Calculated properties

crystal; symmetry; functional; remark; computed VBM–CBM gap [eV]; measured
LaZn3Si; I4mm; r²SCAN; -; 0.00; -
ordered Cs0.75K0.25F; Cmmm; HSE06; -; 7.17; -
potassium yttrium uranium selenide K2Y2USe6; C2/m; HSE06; -; 2.54; -
potassium lithium uranium selenide KLiUSe3; Cmcm; HSE06; -; 2.09; -
C16H12Mn3N2O16; P-1; HSE06; -; 2.65; -
ordered Zr0.75Ti0.25Fe2; R3m; HSE06; -; 0.00; -
K3PmDy2Se6; C2/m; HSE06; 4f levels left out; 2.68; -
CsTcF5; Pmc21; r²SCAN; -; 2.61; -
VFe4Rh intermetallic; Cmmm; HSE06; -; 0.00; -
bismuth magnesium gallium oxide BiMg2GaO6; R3; r²SCAN; -; 1.84; -
cesium copper niobium sulfide Cs2CuNbS4; Fddd; HSE06; -; 2.66; -
MgAl2H8; P-3m1; HSE06; -; 5.75; -
cesium neptunium tin telluride Cs2NpSnTe4; P2/m; HSE06; -; 0.53; -
CsGeAt3; R3m; HSE06; -; 0.84; -
AgCO3; C2/c; HSE06; -; 1.82; -
silver copper fluoride Ag2Cu3F10; P1; r²SCAN+U; -; 0.69; -
barium zirconium telluride Ba2ZrTe4; P2_1/m; HSE06; -; 1.97; -
potassium magnesium zinc phosphide K2MgZnP2; Ibam; r²SCAN; -; 1.64; -
FePdAu2 intermetallic; P4/mmm; HSE06; -; 0.00; -
Mn3O(PO4)3; P2_1/m; HSE06; -; 0.87; -
AgPtSbO6; P-31c; HSE06; -; 0.61; -
delafossite-type CuTaN2; -; HSE06; -; 1.53; band gap = 1.5 eV (delafossite, powder, diffuse reflectance)
YAu4Sn2 intermetallic; R-3m; r²SCAN; -; 0.00; -
Pd2CuAu; P4/mmm; HSE06; -; 0.00; -
Li6O(PO4)Cl; F-43m; HSE06; -; 7.29; -
potassium lead arsenide KPbAs; P6_3mc; HSE06; -; 0.65; -
NbMn intermetallic; Pm-3m; r²SCAN; -; 0.00; -
cesium lithium cerium oxide Cs2Li2CeO4; C2/m; HSE06; -; 4.10; -
Ni3Mn2V(PO4)6; R3; HSE06; -; 0.00; -
K3SiSe3; C2/m; HSE06; -; 3.66; -
strontium nickel oxide SrNi4O8; R-3m; HSE06; -; 1.66; -
potassium strontium manganese chloride KSrMnCl5; C2/c; HSE06; -; 5.60; -